Relaxed structures from a DFT study of interstitial Ag in MgAl2O4 (Fd-3m)

They can include metastable forms and reference structures, such as a clean host or a free molecule. Learned potentials proposed many of the starting structures, and made any amorphous part.

A periodic cell (AgAl52Mg26O104, charge +2, atomic moments summing to 0.9 μB), relaxed in r2SCAN:
183
Lattice="12.1271 4.0424 0 4.0424 0 12.1271 0 -12.1271 4.0424" pbc="T T T"
Mg 9.074 1.029 1.037
O 10.015 -2.126 1.909
O 12.246 0.111 1.928
O 4.144 0.152 1.931
O 1.958 -2.141 1.963
Al 8.09 -2.019 2.028
Al 6.071 0.005 2.032
O 3.942 -4.155 2.135
Al 2.048 -4.052 2.051
O 6.18 -1.903 2.131
O 7.979 -0.109 2.131
Al 12.173 2.007 2.114
O 10.256 2.153 2.127
Mg 7.077 -5.053 3.024
Mg 3.071 -0.997 3.071
Mg 11.121 -1.02 3.05
O 6.179 -8.203 3.927
O 3.938 -5.956 3.931
O 2.138 -4.161 3.939
O 10.256 -4.17 3.944
O 7.987 -1.907 3.927
O 6.178 -0.109 3.931
O 12.038 2.181 3.941
Al 6.059 -10.097 4.049
Al 8.082 -8.108 4.007
Al 2.035 -6.069 4.044
O 12.069 -6.062 3.973
Al 10.07 -6.03 4.04
Al 4.06 -4.047 4.047
Al 6.079 -2.024 4.044
Al 8.085 0.01 4.035
Al 10.103 2.034 4.046
O 10.048 -7.988 4.145
O 8.204 -6.195 4.132
Al 12.163 -4.044 4.063
O 12.25 -2.152 4.146
O 10 0.127 4.132
O 1.927 0.161 4.131
O 8.201 1.93 4.136
O 4.142 -10.193 4.188
O 1.934 -7.998 4.177
O 5.971 -3.935 4.152
O 4.175 -2.138 4.154
Mg 5.083 -7.053 5.041
Mg 9.093 -3.042 5.038
Mg 13.123 0.99 5.039
Mg 5.078 1.004 5.074
Mg 1.244 -10.913 5.299
O 8.207 -7.986 5.928
O 1.912 -6.162 5.948
O 9.997 -6.175 5.94
O 8.188 0.118 5.934
O 9.987 1.918 5.931
O 5.988 -10.203 5.96
O 12.269 -3.963 5.959
O 4.167 -3.932 5.951
O 5.964 -2.132 5.956
Al 12.115 -2.038 6.049
Al 10.087 -0.009 6.039
Al 4.124 -10.043 6.123
Al 10.082 -8.074 6.09
O 12.061 -8.138 6.075
Al 2.077 -8.015 6.109
Al 8.079 -6.061 6.064
Al 6.078 -4.039 6.062
Al 4.059 -2.027 6.051
O 2.129 -1.906 6.103
O 11.988 -0.138 6.128
O 3.998 -8.13 6.215
O 6.188 -5.947 6.178
O 7.988 -4.156 6.169
O 10.204 -1.931 6.153
O 3.935 -0.12 6.17
O 2.268 -9.86 6.302
Mg 7.075 -9.063 7.089
Mg 3.058 -5.066 7.052
Mg 11.102 -5.038 7.082
Mg 7.084 -1.01 7.06
O 11.99 -1.936 7.948
O 10.174 -0.136 7.942
Al 14.076 1.995 7.931
O 3.994 -9.948 8.035
O 10.246 -8.164 7.959
O 2.176 -8.131 8.03
O 7.986 -5.951 7.975
O 6.185 -4.142 7.979
O 3.888 -1.936 7.972
Al 12.069 -0.034 8.024
Al 4.078 -8.041 8.119
Al 12.148 -8.033 8.099
Al 6.079 -6.044 8.099
Al 8.085 -4.039 8.09
Al 10.086 -2.032 8.072
Al 4.018 -0.031 8.081
O 13.987 0.052 8.119
O 12.128 1.856 8.078
Al 2.077 -10.036 8.157
O 5.98 -7.941 8.221
O 4.171 -6.13 8.225
O 12.267 -6.138 8.185
O 9.985 -3.932 8.205
O 8.178 -2.126 8.208
O 5.942 0.087 8.196
Mg 9.1 -7.062 9.102
Mg 5.069 -3.016 9.086
Mg 13.111 -3.023 9.097
Mg 9.072 0.987 9.072
O 13.755 1.824 9.716
O 12.158 0.045 9.941
O 4.172 -7.95 10.026
O 12.247 -7.948 9.984
O 14.049 -6.156 10.017
O 5.954 -6.141 10.021
O 8.191 -3.92 10.012
O 9.982 -2.13 10.001
Al 14.046 -0.114 10.003
O 4.157 0.095 10.033
Al 11.971 1.989 10.019
Al 2.031 -12.106 10.089
Al 8.085 -10.098 10.098
Al 6.076 -8.068 10.12
Al 4.055 -6.063 10.112
Al 12.132 -6.044 10.12
Al 10.105 -4.038 10.118
Al 8.092 -2.018 10.113
Al 6.093 0 10.073
O 6.181 -9.987 10.219
O 7.982 -8.186 10.221
O 10.224 -5.948 10.221
O 3.894 -4.092 10.234
O 12.019 -4.143 10.229
O 14.258 -1.926 10.225
O 10.148 2.125 10.211
O 6.172 -1.9 10.264
O 7.958 -0.093 10.254
Mg 3.049 -9.083 11.123
Mg 11.079 -9.056 11.069
Mg 7.093 -5.049 11.131
Mg 11.089 -1.031 11.14
Ag 14.984 2.225 11.063
O 7.972 -10.001 12.012
O 6.174 -8.198 12.025
O 14.237 -8.217 11.987
O 3.93 -5.95 12.029
O 12.029 -5.954 12.032
O 10.221 -4.146 12.028
O 14.259 -0.057 11.993
O 12.023 2.11 11.965
Al 6.071 -10.111 12.111
Al 8.087 -8.082 12.128
Al 10.111 -6.059 12.133
Al 12.132 -4.048 12.138
Al 14.143 -2.035 12.135
O 7.986 -1.87 12.053
O 6.073 -0.057 12.067
O 4.147 -10.24 12.237
O 9.99 -7.968 12.238
O 8.199 -6.17 12.244
Al 4.076 -4.109 12.171
O 12.252 -2.126 12.245
Al 6.153 -2.038 12.178
Al 8.101 0.04 12.156
O 9.993 0.127 12.249
O 5.958 -3.93 12.254
O 14.055 -3.933 12.251
O 4.289 -2.044 12.388
Mg 5.066 -7.082 13.149
Mg 13.152 -7.097 13.147
Mg 9.109 -3.032 13.155
O 5.954 -10.224 14.03
O 8.191 -7.968 14.036
O 9.998 -6.172 14.042
Al 4.053 -10.077 14.1
Al 10.089 -8.07 14.143
Al 8.092 -6.062 14.148
O 12.257 -3.93 14.05
O 11.992 -8.221 14.229
Al 14.16 -4.039 14.152
O 3.959 -8.215 14.286
O 6.176 -5.955 14.262
O 14.284 -5.958 14.273
Mg 7.087 -9.093 15.148
Mg 16.076 -8.075 16.04

A periodic cell (AgAl24Mg12O48, charge +2, atomic moments summing to 0.9 μB), relaxed in r2SCAN with forces of up to 0.15 eV/Å left:
85
Lattice="-8.0847 -4.0424 4.0424 -4.0424 4.0424 8.0847 -4.0424 8.0847 -4.0424" pbc="T T T"
Al -4.092 6.076 -2.051
O -5.997 6.191 -1.916
O -10.084 4.058 -0.184
O -4.169 6.195 -0.135
O -5.975 7.974 -0.126
Al -2.04 2.039 -0.044
Al -8.107 4.101 0.003
Al -6.04 6.038 -0.003
O -3.929 1.894 0.072
O -6.191 4.122 0.074
O -7.905 5.91 0.175
Mg -11.188 5.094 0.999
Mg -7.11 9.103 0.965
O -10.276 1.932 1.843
O -4.044 0.093 1.9
Mg -6.157 0.256 1.897
O -2.151 1.906 1.879
O -7.996 4.131 1.9
O -6.185 5.897 1.89
Al -2.035 0.004 2.007
Al -4.019 2.082 1.983
Al -6.089 4.007 1.971
Al -8.087 6.033 2.037
O -8.194 -0.079 2.099
O -5.937 2.135 2.099
O -12.273 3.942 2.103
O -4.15 3.953 2.089
O -10.005 6.177 2.079
O -8.206 7.96 2.086
Mg -9.115 2.999 2.977
Mg -5.159 7.015 2.961
Mg -4.906 -1.219 3.135
O -8.226 -1.873 3.875
O -10.018 -0.084 3.881
O -4.15 2.163 3.891
O -5.954 3.953 3.897
O -8.222 6.178 3.91
O -10.02 7.962 3.886
Al -8.133 0.019 4.04
O -6.158 0.095 3.976
Al -6.054 2.079 4.021
Al -12.153 4.054 3.986
Al -4.056 4.067 3.987
Al -10.128 6.07 3.992
Al -8.131 8.091 4.004
O -7.967 1.906 4.114
O -10.244 4.157 4.102
O -12.048 5.963 4.088
O -6.218 8.228 4.096
O -8.061 10.011 4.111
Mg -11.136 1.031 5.006
Mg -7.079 5.072 4.997
Mg -11.087 9.104 5.002
O -7.957 0.096 5.893
O -6.154 1.885 5.883
O -3.953 4.206 5.899
O -10.28 5.95 5.93
Al -12.211 6.182 5.92
O -8.028 8.208 5.916
Al -6.056 -0.013 6.024
Al -8.063 2.017 6.007
Al -10.063 4.037 5.953
O -12.044 4.189 5.97
Al -6.143 8.117 6.023
O -9.981 2.137 6.106
O -8.175 3.939 6.115
O -14.119 6.243 6.087
O -5.976 6.211 6.118
O -12.287 8.069 6.118
Mg -9.12 -0.988 7.022
Mg -5.078 3.056 7.003
Mg -9.122 7.049 7.048
O -12.494 6.389 7.847
O -8.147 2.109 7.897
Al -10.063 1.976 7.994
O -9.876 3.84 7.955
Al -8.011 4.024 8.009
Al -14.315 6.162 8.013
O -12.012 1.958 8.143
O -10.222 0.147 8.159
O -6.173 4.154 8.173
Ag -11.739 4.656 8.22
O -10.229 2.062 9.945
Al -10.148 0.053 10.064
Al -12.182 2.014 10.06

A periodic cell (AgAl24Mg12O48, charge +2, atomic moments summing to 1 μB), relaxed in r2SCAN with forces of up to 0.11 eV/Å left:
85
Lattice="-8.0847 -4.0424 4.0424 -4.0424 4.0424 8.0847 -4.0424 8.0847 -4.0424" pbc="T T T"
Al -4.045 5.979 -1.968
Al -6.042 7.952 -1.988
O -5.937 6.079 -1.865
O -9.968 3.847 -0.068
O -4.136 6.076 -0.065
O -5.919 7.851 -0.085
Al -2.025 1.985 0.111
Al -8.06 3.985 0.055
Al -6.062 5.992 0.054
O -3.927 1.878 0.198
O -6.165 4.091 0.173
O -7.974 5.884 0.151
Mg -6.321 9.617 0.337
Mg -11.15 4.935 1.008
Mg -7.069 0.948 1.077
O -3.942 0.065 1.98
O -10.219 1.809 1.96
O -7.981 4.101 1.969
O -6.188 5.891 1.977
Al -8.112 6.011 2.015
Al -10.171 8.004 2.03
O -2.138 1.856 2.117
Al -4.076 1.968 2.059
Al -6.082 4.01 2.059
O -10.066 6.112 2.125
O -8.225 -0.19 2.155
O -5.963 2.103 2.194
O -12.219 3.837 2.177
O -4.166 3.885 2.194
O -8.284 7.912 2.185
Ag -8.092 9.987 2.155
Mg -9.142 2.991 3.034
Mg -5.049 7.038 3.038
Mg -5.033 -1.05 3.117
O -8.29 6.148 3.894
O -10.08 7.906 3.939
O -8.209 -1.962 3.983
O -10.02 -0.201 3.968
Al -8.108 -0.041 4.043
Al -6.149 1.962 4.041
O -4.154 2.106 4.004
Al -4.037 4.052 4.038
Al -10.166 6.01 4.035
O -8.032 1.873 4.14
Al -12.095 3.915 4.08
O -5.957 3.891 4.07
Al -8.126 7.985 4.112
O -6.204 0.082 4.163
O -10.217 4.113 4.186
O -12.128 5.877 4.185
O -6.175 8.076 4.212
O -7.919 9.866 4.223
Mg -7.203 5.123 4.949
Mg -11.115 0.943 5.096
Mg -11.103 9.076 5.075
O -7.99 0.11 5.914
O -6.29 1.903 5.948
O -11.987 4.1 5.99
O -3.92 4.093 5.99
O -10.2 5.908 5.962
O -7.98 8.079 5.994
Al -8.141 1.98 6.068
Al -10.108 4.01 6.098
Al -12.061 6.014 6.14
Al -6.086 7.996 6.103
Al -14.055 8.071 6.14
O -9.998 2.1 6.208
O -8.095 3.909 6.224
O -5.953 5.957 6.227
O -13.92 6.132 6.207
O -12.182 7.935 6.226
Mg -5.818 3.739 6.507
Mg -8.974 -0.944 7.036
Mg -9.112 7.013 7.14
O -8.219 2.085 8.006
O -9.985 3.909 8.006
O -12.198 6.11 8.037
Al -10.096 1.996 8.128
O -10.202 -0.016 8.248
O -11.99 1.864 8.238
Al -8.118 4.001 8.186
Al -14.082 5.967 8.167
O -6.197 4.139 8.305
O -10.202 1.86 10.041
Al -12.098 1.997 10.159

A periodic cell (AgAl24Mg12O48, charge +4, atomic moments summing to 0.9 μB), relaxed in r2SCAN with forces of up to 0.14 eV/Å left:
85
Lattice="-8.0847 -4.0424 4.0424 -4.0424 4.0424 8.0847 -4.0424 8.0847 -4.0424" pbc="T T T"
Al -4.037 6.092 -2.017
O -6.059 6.199 -1.909
O -9.965 3.947 -0.071
O -4.186 6.248 -0.109
O -6.174 7.99 -0.124
Al -2.052 2.043 0.001
Al -8.072 3.962 0.045
Al -6.008 6.015 0.032
O -3.972 1.894 0.131
O -6.167 4.16 0.132
O -7.952 5.914 0.083
Mg -11.108 5.085 0.994
Mg -7.042 0.979 1.066
Mg -6.887 9.351 1.159
O -3.985 0.083 1.947
O -10.237 1.926 1.926
O -2.189 1.908 1.928
O -7.961 4.147 1.925
O -6.183 5.975 1.906
O -8.216 7.981 1.878
Al -1.979 0.043 1.971
Al -4.067 2.121 1.98
Al -6.062 4.059 2.046
Mg -4.366 -1.92 2.15
Al -10.115 0.016 2.055
Al -8.074 5.993 2.064
O -9.965 6.176 2.116
O -8.233 -0.09 2.161
O -5.947 2.154 2.174
O -12.272 3.963 2.159
O -4.161 3.965 2.168
Mg -9.091 3.019 3.025
Mg -5.058 7.103 3.039
O -9.863 7.934 3.848
Ag -4.283 -0.111 3.905
O -8.136 6.218 3.905
O -8.24 -1.899 3.96
O -10.057 -0.097 3.96
Al -8.185 -0.008 4.04
O -4.168 2.09 3.961
O -5.953 3.958 3.959
Al -12.024 4.079 4.041
Al -10.065 6.041 4.019
Al -6.155 2.125 4.073
Al -4.068 4.129 4.071
O -10.174 4.163 4.148
O -12.014 5.979 4.148
O -6.195 8.227 4.144
O -7.994 9.994 4.147
O -6.225 0.186 4.192
O -8.004 1.894 4.169
Al -8.038 8.086 4.166
Mg -10.915 8.973 4.906
Mg -11.144 1.052 5.065
Mg -7.075 5.073 5.073
O -12.03 4.174 5.92
O -10.193 5.981 5.921
O -7.993 0.106 5.968
O -6.212 1.912 5.991
O -3.961 4.147 5.971
O -8.006 8.229 6
Al -6.141 -0.006 6.093
Al -8.116 2.013 6.073
Al -10.111 4.045 6.063
Al -12.066 6.093 6.08
O -9.995 2.125 6.199
O -8.197 3.909 6.164
O -5.988 6.196 6.196
O -12.191 8.134 6.178
O -13.915 6.284 6.264
Mg -9.136 -1.002 7.073
Mg -5.087 3.054 7.091
Mg -9.107 7.069 7.097
O -10 3.936 7.958
Al -8.125 4.071 7.997
O -12.173 6.172 7.99
Al -10.182 2.03 8.074
O -8.203 2.124 8.116
Al -14.115 6.091 8.138
O -10.259 0.094 8.218
O -12.052 1.944 8.215
O -6.241 4.155 8.215
O -10.262 1.913 10.001
Al -10.16 0.028 10.146
Al -12.147 2.053 10.137

A periodic cell (AgAl24Mg12O48, charge +4, net moment 1 μB), relaxed in HSE06 with forces of up to 0.11 eV/Å left:
85
Lattice="-8.0847 -4.0424 4.0424 -4.0424 4.0424 8.0847 -4.0424 8.0847 -4.0424" pbc="T T T"
Al -4.049 6.09 -2.031
O -6.024 6.187 -1.952
O -9.965 3.928 -0.099
O -4.184 6.23 -0.126
O -6.117 7.936 -0.146
Al -2.072 2.079 0.03
Al -8.073 3.956 0.018
Al -6.011 6.001 0.013
O -4.002 1.915 0.145
O -6.185 4.155 0.107
O -7.96 5.974 0.086
Mg -11.085 5.077 0.987
Mg -7.05 0.989 1.052
Mg -7.701 9.937 1.84
O -10.254 1.935 1.896
O -2.193 1.944 1.937
O -7.973 4.129 1.899
O -6.191 5.944 1.899
Al -10.117 0.022 2.043
Al -1.987 0.064 2.005
Al -4.07 2.127 1.991
Al -6.071 4.05 2.028
O -8.176 7.99 1.996
O -3.967 0.111 2.062
O -12.273 3.955 2.132
Al -8.072 5.973 2.066
O -9.949 6.157 2.121
Al -10.156 8.036 2.051
Mg -4.441 -1.837 2.217
O -8.22 -0.08 2.178
O -5.952 2.156 2.159
O -4.17 3.972 2.158
Mg -9.086 2.996 3.029
Mg -5.093 7.112 3.006
O -5.957 3.946 3.95
O -8.14 6.185 3.912
O -9.879 7.918 3.865
O -8.236 -1.901 3.96
O -10.052 -0.08 3.955
Al -6.132 2.1 4.044
O -4.182 2.127 3.971
Al -12.05 4.069 4.046
Al -4.069 4.145 4.04
Al -10.071 6.021 4.027
O -7.982 9.991 4.001
Al -8.178 -0.011 4.054
Ag -4.051 0.008 4.05
O -10.176 4.138 4.145
O -11.991 5.959 4.14
Al -8.033 8.048 4.131
O -6.026 0.164 4.203
O -7.959 1.871 4.183
O -6.182 8.215 4.17
Mg -10.95 8.961 4.926
Mg -11.141 1.062 5.071
Mg -7.064 5.068 5.072
O -12.008 4.138 5.921
O -10.208 5.957 5.924
O -7.954 0.104 5.967
O -6.119 1.913 6.009
O -3.959 3.997 5.966
Al -12.117 6.027 6.044
O -8.009 8.241 5.965
Al -8.094 2.01 6.088
Al -10.11 4.036 6.057
O -9.974 2.123 6.204
O -8.176 3.902 6.177
O -13.963 6.218 6.186
O -5.977 6.185 6.218
O -12.226 8.145 6.176
Mg -9.142 -1.019 7.112
Mg -9.121 7.075 7.07
Mg -5.235 3.182 7.216
O -10.003 3.928 7.972
Al -8.153 4.095 8.011
O -12.188 6.156 7.954
Al -10.189 2.025 8.072
O -8.202 2.152 8.141
Al -14.08 6.075 8.112
O -10.262 0.13 8.199
O -12.082 1.945 8.23
O -6.306 4.224 8.277
O -10.306 1.883 9.999
Al -10.114 0.008 10.113
Al -12.152 2.073 10.14

A periodic cell (AgAl24Mg12O48, charge +3, net moment 2 μB), relaxed in HSE06:
85
Lattice="-8.0847 -4.0424 4.0424 -4.0424 4.0424 8.0847 -4.0424 8.0847 -4.0424" pbc="T T T"
Al -6.043 7.943 -1.99
Al -4.06 5.977 -1.946
O -5.946 6.069 -1.867
O -9.984 3.833 -0.074
O -4.15 6.069 -0.056
O -5.929 7.84 -0.088
Al -8.08 3.969 0.048
Al -2.016 1.998 0.123
O -7.985 5.867 0.148
Al -6.075 5.981 0.052
O -3.916 1.888 0.19
O -6.188 4.074 0.167
Mg -6.292 9.632 0.256
Mg -11.156 4.931 1.007
Mg -7.069 0.95 1.058
O -3.935 0.073 1.98
O -10.237 1.818 1.965
Al -4.066 1.971 2.04
O -7.985 4.076 1.962
O -6.202 5.875 1.973
Al -8.111 5.976 2.008
Al -10.155 7.974 2.034
O -2.13 1.872 2.126
Al -6.084 3.998 2.052
O -10.057 6.108 2.125
Ag -8.086 9.992 2.133
O -8.221 -0.166 2.164
O -5.951 2.092 2.19
O -12.225 3.826 2.177
O -4.168 3.879 2.195
O -8.27 7.939 2.197
Mg -5.068 7.033 3.04
Mg -5.028 -1.045 3.114
Mg -9.135 2.979 3.058
O -8.29 6.147 3.88
O -10.079 7.894 3.943
O -8.203 -1.945 3.986
O -10 -0.186 3.976
Al -8.087 -0.029 4.049
Al -6.122 1.964 4.027
O -4.14 2.106 4.026
Al -4.037 4.066 4.032
Al -10.169 6.005 4.038
Al -12.108 3.903 4.079
O -5.947 3.887 4.074
Al -8.129 7.974 4.127
O -6.185 0.088 4.175
O -7.985 1.896 4.186
O -10.227 4.114 4.19
O -12.163 5.876 4.196
O -6.184 8.078 4.222
O -7.935 9.861 4.184
Mg -7.193 5.133 4.93
Mg -11.117 0.945 5.102
Mg -11.116 9.052 5.083
O -7.945 0.148 5.932
O -6.136 1.9 5.977
O -12.008 4.1 5.99
O -3.927 4.073 5.992
O -10.203 5.898 5.957
O -7.985 8.091 5.993
Al -8.132 1.999 6.089
Al -10.12 4.005 6.097
Al -12.064 5.993 6.129
Al -6.085 8.002 6.11
Al -14.082 8.09 6.14
O -9.99 2.107 6.208
O -8.046 3.9 6.227
O -5.944 5.97 6.231
O -14.076 6.112 6.2
O -12.229 7.886 6.209
Mg -5.829 3.802 6.506
Mg -8.96 -0.906 7.029
Mg -9.113 7.011 7.136
O -8.206 2.089 8.004
O -9.972 3.91 7.994
O -12.238 6.084 8.004
Al -10.093 2 8.128
O -10.208 -0.009 8.248
O -11.991 1.872 8.244
Al -8.104 4.01 8.191
Al -14.097 5.963 8.196
O -6.185 4.151 8.313
O -10.208 1.863 10.042
Al -12.096 2.024 10.16

A periodic cell (AgAl24Mg12O48, charge +2, net moment 1 μB), relaxed in HSE06:
85
Lattice="-8.0847 -4.0424 4.0424 -4.0424 4.0424 8.0847 -4.0424 8.0847 -4.0424" pbc="T T T"
Al -2.037 4.057 -2.018
Al -4.037 6.076 -2.044
O -6.065 6.183 -1.925
O -9.963 3.937 -0.089
O -4.172 6.198 -0.138
O -6.028 7.986 -0.118
Al -2.045 2.05 0.003
Al -8.045 3.979 0.047
Al -6.015 6.011 0.028
O -3.952 1.928 0.132
O -6.127 4.122 0.14
O -7.909 5.833 0.094
Mg -11.111 5.082 0.977
Mg -7.044 1.002 1.066
Mg -6.923 9.264 1.116
O -3.953 0.101 1.876
O -10.231 1.923 1.906
O -2.168 1.921 1.929
O -7.951 4.127 1.937
O -6.165 5.957 1.913
Al -1.989 0.043 1.988
Al -4.052 2.102 2.024
Al -6.049 4.05 2.048
Al -8.066 6.006 2.043
O -8.175 7.985 2.037
O -12.259 3.94 2.12
O -9.971 6.173 2.101
Mg -4.341 -1.905 2.178
O -8.233 -0.076 2.153
O -5.941 2.147 2.193
O -4.155 3.969 2.166
Mg -9.115 3.033 3.031
Mg -5.051 7.087 3.039
Ag -4.42 -0.178 3.879
O -10.049 -0.083 3.945
O -8.161 6.172 3.907
O -9.904 7.904 3.858
O -8.237 -1.874 3.961
O -4.144 2.185 3.994
O -5.963 3.967 3.966
Al -12.12 4.063 4.036
Al -10.079 6.024 4.015
Al -8.038 8.079 4.034
Al -8.179 0.03 4.052
Al -6.141 2.124 4.096
Al -4.059 4.086 4.081
O -12.016 5.976 4.148
O -6.174 8.225 4.132
O -7.985 10 4.132
O -6.324 0.226 4.224
O -8.032 1.951 4.2
O -10.224 4.153 4.151
Mg -10.928 8.969 4.891
Mg -11.141 1.046 5.067
Mg -7.083 5.072 5.083
O -12.033 4.17 5.935
O -10.203 5.973 5.928
O -8 8.217 5.932
O -8.017 0.135 6.006
O -6.221 1.93 6.022
O -3.947 4.178 5.993
Al -6.138 0.001 6.093
Al -8.123 2.032 6.092
Al -10.125 4.051 6.071
Al -12.079 6.087 6.066
O -10.009 2.14 6.212
O -8.209 3.929 6.196
O -5.979 6.203 6.191
O -13.945 6.261 6.224
O -12.196 8.116 6.158
Mg -9.14 -0.996 7.093
Mg -5.072 3.068 7.09
Mg -9.081 7.074 7.07
O -10.009 3.945 7.972
Al -8.114 4.092 8.048
O -12.185 6.178 7.973
Al -10.177 2.036 8.087
O -8.208 2.13 8.121
Al -14.121 6.089 8.114
O -10.242 0.123 8.225
O -12.044 1.937 8.225
O -6.205 4.179 8.202
O -10.246 1.922 10.01
Al -10.151 0.025 10.136
Al -12.138 2.063 10.144

A periodic cell (AgAl24Mg12O48, charge +1), relaxed in HSE06:
85
Lattice="-8.0847 -4.0424 4.0424 -4.0424 4.0424 8.0847 -4.0424 8.0847 -4.0424" pbc="T T T"
Al -2.033 4.062 -2.023
Al -4.03 6.075 -2.05
O -6.042 6.174 -1.937
O -9.964 3.937 -0.105
O -4.149 6.18 -0.145
O -5.932 7.985 -0.121
Al -2.038 2.05 0.002
Al -8.04 3.993 0.041
Al -6.004 6.034 0.024
O -3.94 1.943 0.123
O -6.121 4.123 0.138
O -7.881 5.843 0.094
Mg -11.105 5.093 0.964
Mg -7.055 1.005 1.065
Mg -6.965 9.169 1.074
O -3.865 0.109 1.813
O -10.221 1.929 1.898
O -2.147 1.932 1.924
O -7.95 4.138 1.928
O -6.146 5.951 1.916
Al -1.976 0.047 1.982
Al -4.045 2.063 2.035
Al -6.047 4.042 2.047
Al -8.056 6.043 2.037
O -12.232 3.936 2.103
O -9.969 6.171 2.103
O -8.137 7.981 2.131
Mg -4.326 -1.877 2.163
O -8.239 -0.069 2.158
O -5.949 2.138 2.19
O -4.154 3.952 2.17
Mg -9.125 3.058 3.024
Mg -5.048 7.089 3.04
Ag -4.579 -0.246 3.798
O -10.058 -0.078 3.943
O -8.162 6.149 3.923
O -9.909 7.895 3.866
O -8.24 -1.864 3.962
O -4.148 2.166 3.992
O -5.966 3.951 3.967
Al -12.121 4.06 4.032
Al -10.073 6.026 4.018
Al -8.03 8.073 4.015
Al -8.205 0.054 4.084
Al -6.164 2.093 4.103
Al -4.064 4.066 4.082
O -6.155 8.224 4.144
O -7.973 10.001 4.136
O -8.079 1.997 4.223
O -10.228 4.158 4.159
O -12.003 5.978 4.153
O -6.449 0.254 4.286
Mg -10.935 8.971 4.88
Mg -11.14 1.039 5.082
Mg -7.076 5.058 5.09
O -12.024 4.171 5.947
O -10.206 5.977 5.937
O -7.991 8.215 5.922
O -6.229 1.943 6.044
O -3.946 4.183 5.99
Al -6.141 0.006 6.086
O -8.061 0.158 6.068
Al -8.132 2.037 6.107
Al -10.125 4.059 6.083
Al -12.091 6.082 6.058
O -10.025 2.153 6.226
O -8.214 3.939 6.21
O -13.971 6.235 6.191
O -5.975 6.21 6.186
O -12.203 8.115 6.15
Mg -9.148 -1.008 7.119
Mg -5.051 3.058 7.083
Mg -9.074 7.082 7.065
O -10.006 3.952 7.985
O -12.193 6.184 7.961
Al -10.181 2.041 8.093
O -8.211 2.136 8.124
Al -8.086 4.103 8.056
Al -14.126 6.085 8.097
O -10.25 0.125 8.225
O -12.05 1.934 8.228
O -6.16 4.194 8.169
O -10.244 1.918 10.005
Al -10.152 0.014 10.123
Al -12.136 2.071 10.149

A periodic cell (AgAl24Mg12O48, net moment 1 μB), relaxed in HSE06:
85
Lattice="-8.0847 -4.0424 4.0424 -4.0424 4.0424 8.0847 -4.0424 8.0847 -4.0424" pbc="T T T"
Al -4.042 6.047 -2.094
O -5.941 6.141 -1.983
O -4.123 6.157 -0.196
O -5.89 7.917 -0.216
Al -2.049 1.949 -0.104
O -9.958 3.968 -0.078
Al -6.027 6.023 -0.068
Al -8.054 4.065 0.005
O -3.958 1.889 0.065
O -6.151 4.139 0.088
O -7.935 5.961 0.125
Mg -11.14 5.099 0.96
Mg -7.086 1.027 1.053
Mg -6.139 8.545 1.541
O -2.036 1.822 1.703
Al -2.019 -0.031 1.925
O -3.929 0.11 1.884
O -10.227 1.907 1.878
O -7.927 4.149 1.93
O -6.067 5.924 1.884
Al -3.942 2.033 1.978
O -12.208 3.906 2.041
Al -5.991 4.036 1.998
Al -8.035 6.022 2.039
O -8.244 -0.115 2.11
O -4.147 3.974 2.059
O -9.989 6.209 2.102
O -5.918 2.12 2.177
O -7.746 7.782 2.283
Mg -9.174 3.082 2.972
Mg -5.057 -0.945 3.096
Mg -4.98 6.938 3.146
O -3.358 2.366 3.656
O -8.257 -1.945 3.877
O -10.088 -0.151 3.858
O -5.908 3.883 3.937
Al -12.102 4.028 3.917
O -9.997 7.979 3.861
Al -8.255 -0.048 4.028
Al -6.361 2.053 4.007
Al -3.922 4.027 4.036
Al -10.124 6.066 4.018
O -8.238 6.102 3.967
Al -8.054 8.048 4.037
O -6.44 0.043 4.134
O -8.172 1.915 4.132
O -10.27 4.159 4.143
O -12.039 5.959 4.127
O -6.083 8.207 4.138
O -7.952 9.967 4.1
Mg -11.121 1.02 4.995
Ag -4.359 1.122 4.952
Mg -11.15 9.117 4.979
Mg -7.093 4.98 5.052
O -12.181 4.171 5.926
O -10.257 5.954 5.935
O -7.973 8.17 5.894
O -8.213 0.072 5.972
O -6.462 1.928 6.003
O -3.897 4.131 5.963
Al -6.067 8.069 6.016
Al -6.377 -0.026 6.068
Al -8.278 2.021 6.085
O -8.305 3.945 6.149
Al -10.174 4.061 6.065
O -5.97 6.144 6.102
Al -12.09 6.16 6.071
O -10.126 2.179 6.19
O -13.959 6.253 6.218
O -12.189 8.029 6.195
Mg -5.079 2.961 6.992
Mg -9.091 7.066 7.036
Mg -9.389 -1.14 7.167
O -8.264 2.184 7.982
O -10.066 3.966 7.97
O -12.195 6.213 7.995
Al -8.122 4.048 8.058
O -6.222 4.079 8.087
Al -14.116 6.103 8.098
Al -10.109 2.079 8.16
O -10.086 0.268 8.279
O -11.978 1.866 8.256
Al -10.077 0.059 10.134
Al -12.125 2.002 10.121
O -10.225 1.974 10.077
